Simulation summary

With PBE, we obtain for Cu2BaGeO4 (P-3m1) a cell volume per atom of 17.5 Å^3/atom.
Calculations on hexagonal close-packed Ru with LDA yield a cell volume per atom of 13.1 Å^3/atom. As measured, it has a volume of 13.55 Å³/atom (diffraction).
With MACE-MPA-0+D3(BJ) (machine-learned potential), we obtain for trigonal Se (P3221) (+0.5% biaxial strain in the (0001) plane) (remark: doubtful: it relaxed to a cell whose proportions differ from the given one's by over 8%) a cell volume per atom of 28.9 Å^3/atom. Experimentally, unstrained Se (P3221) has a volume of 27.10 Å³/atom (diffraction).
Calculations on rutile TiO2 (P42/mnm, #136) (at 3 GPa) with PBE yield a cell volume per atom of 10.5 Å^3/atom. Experiment gives TiO2 (P42/mnm) at ambient pressure a volume of 10.40 Å³/atom (diffraction).
With MACE-MPA-0 (machine-learned potential), we obtain for TiTaSi4 (Amm2) (-0.5% uniaxial strain along [010]) a cell volume per atom of 14.4 Å^3/atom.
With PBEsol, we obtain for CuGaW2O8 (P2) (+3% biaxial strain in the (001) plane) a cell volume per atom of 11.0 Å^3/atom.
With PBE, we obtain for ordered Zr0.25Ti0.75Si2 (C222, #21) a cell volume per atom of 14.8 Å^3/atom.
With PBE, we obtain for VNb3N4 (R-3m, #166) a cell volume per atom of 10.3 Å^3/atom.
With MEAM (force field), we obtain for CoFe (R-3m, #166) a cell volume per atom of 11.6 Å^3/atom. Measurements on CoFe (Pm-3m) find a volume of 11.66 Å³/atom (diffraction).
With PBEsol, we obtain for B1 ScN (-2% biaxial strain in the (001) plane) a cell volume per atom of 10.9 Å^3/atom. In the lab, unstrained ScN (Fm-3m) shows a volume of 10.94 Å³/atom (diffraction).
Calculations on MnFeCo (I4mm, #107) with MEAM (force field) yield a cell volume per atom of 11.7 Å^3/atom.
With PET-MAD-S 1.6+D3(BJ) (machine-learned potential), we obtain for ordered Sc0.5Al0.5N (Cm, #8) (-1% biaxial strain in the (010) plane) a cell volume per atom of 12.0 Å^3/atom.
Calculations on PbMgS2 (R3m) (at 4 GPa) with SevenNet-0 (machine-learned potential) yield a cell volume per atom of 25.9 Å^3/atom.
With PET-OMat-S (machine-learned potential), we obtain for ZrFePd (Imma, #74) a cell volume per atom of 16.3 Å^3/atom.
With SevenNet-l3i5 (machine-learned potential), we obtain for Al4HfC4 (P-3m1, #164) a cell volume per atom of 11.8 Å^3/atom.
With r2SCAN, we obtain for LaRhSi3 (I4mm, #107) a cell volume per atom of 18.0 Å^3/atom.
With PBEsol, we obtain for TiWTe8 (P422, #89) a cell volume per atom of 28.0 Å^3/atom.
With rigid-ion Morse (force field), we obtain for GeSi3O8 (P2/m) (-1.2% uniaxial strain along [100]) a cell volume per atom of 8.6 Å^3/atom.
With PET-MAD-S 1.6 (machine-learned potential), we obtain for Ga2NSb (P3m1, #156) a cell volume per atom of 18.3 Å^3/atom.
With PBEsol, we obtain for Pb3Hf2SnO9 (Pm, #6) (remark: doubtful: it relaxed to a cell whose proportions differ from the given one's by over 8%) a cell volume per atom of 14.0 Å^3/atom.
With r2SCAN+D3(BJ), we obtain for Zr2P3I3 (Pm, #6) a cell volume per atom of 26.8 Å^3/atom.
With PBE, we obtain for IrCo4Al7 (Pmmm) (-0.5% biaxial strain in the (001) plane) a cell volume per atom of 14.8 Å^3/atom.
With SCAN, we obtain for wurtzite BP a cell volume per atom of 11.6 Å^3/atom. In experiments on BP (F-43m), the volume is 11.77 Å³/atom (diffraction).
With MACE-MPA-0 (machine-learned potential), we obtain for Ti3CoPd2Ge3 (Amm2, #38) (-0.5% uniaxial strain along [100]) a cell volume per atom of 15.1 Å^3/atom.
With SevenNet-l3i5 (machine-learned potential), we obtain for Co3Pd5Ni2 (P3m1, #156) (+1.5% uniaxial strain along [11-20]) a cell volume per atom of 13.5 Å^3/atom.
With PBE+U, we obtain for NaScMnO4 (Imma, #74) a cell volume per atom of 12.2 Å^3/atom.
With PET-OMAD-S (machine-learned potential), we obtain for TiWN (P4/nmm) a cell volume per atom of 11.8 Å^3/atom.
With PET-OMAD-S (machine-learned potential), we obtain for zincblende AlSb a cell volume per atom of 29.1 Å^3/atom. Measurements on it find a volume of 28.86 Å³/atom (diffraction).
With AM05, we obtain for ThPd2Si2 (I4/mmm, #139) (+2.4% biaxial strain in the (001) plane) a cell volume per atom of 17.8 Å^3/atom.
With PBEsol, we obtain for InI (Cmcm, #63) (-1.6% uniaxial strain along [010]) a cell volume per atom of 34.4 Å^3/atom. As measured, unstrained InI (Cmcm) has a volume of 37.35 Å³/atom (diffraction).
With PBEsol, we obtain for La2FeTiO6 (P4/mmm, #123) a cell volume per atom of 11.4 Å^3/atom.
Calculations on PbRuO3 (Pm-3m, #221) with MACE-MPA-0 (machine-learned potential) yield a cell volume per atom of 12.8 Å^3/atom.